DFT results

monoclinic NaOH by PET-OMAD-S (machine-learned potential) => lowest optical phonon frequency at Γ (imaginary shown as negative) -288.9 cm-1
AlBN$_{2}$ (space group P$\bar{6}$m2, hexagonal) by LDA => theoretical VBM–CBM gap 2.29 eV
La$_{3}$Ni$_{4}$Si$_{4}$ (space group Immm, orthorhombic), -1% biaxial strain in the (001) plane by PET-MAD-S 1.6 (machine-learned potential) => average volume per atom 18.3 Å^3/atom
SbNi3F12 (space group Im-3m) by PBE+U => average volume per atom 15.2 Å^3/atom
Ba$_{2}$TiNbO$_{6}$ (space group P4/mmm, tetragonal) by GGA-PBEsol => formation energy -3.11 eV per atom
MgNiO$_{2}$ (space group C2/m, monoclinic), -0.75% biaxial strain in the (001) plane by rigid-ion Morse (force field) => average volume per atom 9.3 Å^3/atom
WVB2 (space group Pmm2) by GGA-PBE => average volume per atom 10.8 Å^3/atom
ordered Al$_{0.625}$Ga$_{0.375}$N (space group P$\bar{4}$, tetragonal) by PET-OMat-S (machine-learned potential) => average volume per atom 11.1 Å^3/atom
MnCl2 (space group R-3m), on the lattice of NiCl2 by rev-vdW-DF2 => theoretical VBM–CBM gap 0.70 eV
W$_{2}$MoCrN$_{4}$ (space group P3m1, trigonal), +2% biaxial strain in the (10-10) plane by SevenNet-0 (machine-learned potential) => energy relative to the unstrained structure 12.51 meV per atom, average in-plane normal stress (+ tensile, − compressive) 10.39 GPa
ZrVN$_{2}$ (space group P4/mmm, tetragonal) by SevenNet-l3i5 (machine-learned potential) => average volume per atom 10.9 Å^3/atom
CoCl$_{2}$, isolated sheet by PET-OMat-S (machine-learned potential) => lowest optical phonon frequency at Γ (imaginary shown as negative) 140.8 cm-1
MoReC$_{2}$Te$_{2}$ (space group P2/m, monoclinic) by GGA-PBE (remark: without LO-TO splitting) => top zone-centre optical mode 813 cm-1
Y$_{3}$Si$_{6}$N$_{11}$ (space group P4bm, tetragonal), -2.25% biaxial strain in the (110) plane, other dimensions held by GFN1-xTB (tight binding) => theoretical E$_{g}$ (direct) 0.540 eV
Mo$_{4}$SSe$_{6}$Te (space group Pm, monoclinic) by LDA (remark: doubtful: it includes the strain energy of another functional's geometry) => formation energy -0.71 eV per atom
FeRuTe₄ (space group P2/m) by LDA => average volume per atom 21.0 Å^3/atom
ZnSiN$_{2}$ (space group P3m1, trigonal) by GGA-PBEsol => theoretical VBM–CBM gap 0.74 eV
TaFePt (space group P$\bar{6}$2m, hexagonal) by GGA-PBE => a 7.569 Å, c 2.750 Å
2H-CuAlO$_{2}$ (space group P6$_{3}$/mmc, hexagonal), at 12 GPa by GGA-PBEsol => lowest optical phonon frequency at Γ (imaginary shown as negative) 64.74 cm-1, one-third of the trace of the high-frequency dielectric tensor 5.818 [observed: CuAlO2 (R-3m) at ambient pressure: electronic permittivity 5.1 (single crystal, in the basal plane, fit to refractive-index dispersion from interference fringes)]
ordered Sc$_{0.5}$In$_{0.5}$N (space group Cm, monoclinic) by MACE-MPA-0 (machine-learned potential) => lowest optical phonon frequency at Γ (imaginary shown as negative) 95.18 cm-1
GaAl$_{2}$B$_{3}$N$_{6}$ (space group Amm2, orthorhombic), at 1 GPa by PET-OMAD-S+D3(BJ) (machine-learned potential) => average volume per atom 10.6 Å^3/atom
CsCaBr$_{2}$I (space group Pmma, orthorhombic) by HSE06@PBE => theoretical VBM–CBM gap 4.74 eV
HgZnS2 (space group P63mc), at 3 GPa by r²SCAN => electron effective mass m* 0.11 m_e
TiCrC2 (space group R-3m), -3.6% uniaxial strain along [0001], other dimensions held by GGA-PBE => D(E) averaged from about 0.2 eV below to about 0.2 eV above E$_{F}$ 0.577 states/eV per atom, Fermi-surface average of v$_{F}$ 2.665 10⁵ m/s, energy relative to the unstrained structure 21.43 meV per atom, longitudinal stress in uniaxial tension (+) or compression (−) -20.91 GPa
InAlO$_{3}$ (space group R3, rhombohedral), +1.5% biaxial strain in the (0001) plane by GGA-PBEsol => average volume per atom 11.1 Å^3/atom
HfZrO4 (space group P21/c), +1.12% shear strain between [001] and [010] by HSE06@PBE => theoretical E$_{g}$ (direct) 5.755 eV
Ti$_{2}$SnO (space group Cmmm, orthorhombic) by MACE-MPA-0 (machine-learned potential) => formation energy -1.18 eV per atom
Mg$_{2}$Cd$_{2}$SeTe$_{3}$ (space group C2, monoclinic) by optB86b-vdW => directionally averaged hole effective mass (harmonic mean) 0.296 m_e
Sr$_{2}$ZnWO$_{6}$ (space group Fm$\bar{3}$m, cubic), at 2 GPa by GGA-PBE (remark: doubtful) => directionally averaged hole effective mass (harmonic mean) 0.709 m_e
BaHfFe$_{2}$Si$_{2}$ (space group P4mm, tetragonal), +1.6% biaxial strain in the (100) plane, other dimensions held by GGA-PBE => average nearest-neighbour interatomic distance 2.542 Å, minimum distance from Fe to its nearest neighbors 2.314 Å, longest Fe bond length in the first coordination shell 2.823 Å
YTaO$_{4}$ (space group P$\bar{4}$m2, tetragonal), at 4.5 GPa by GGA-PBEsol => a 3.535 Å, c 5.276 Å, crystallographic density D$_{x}$ 8.406 g cm⁻³, average nearest-neighbour interatomic distance 2.095 Å, Y-site bond length averaged over the 4 nearest neighbours 2.167 Å [observed: YTaO4 (phase not stated) at ambient pressure: density 7.5 g/cm³ (Nb-activated phosphor)]
AlAg$_{2}$Ni (space group Pmm2, orthorhombic), at 12 GPa by EAM (force field) => average volume per atom 14.4 Å^3/atom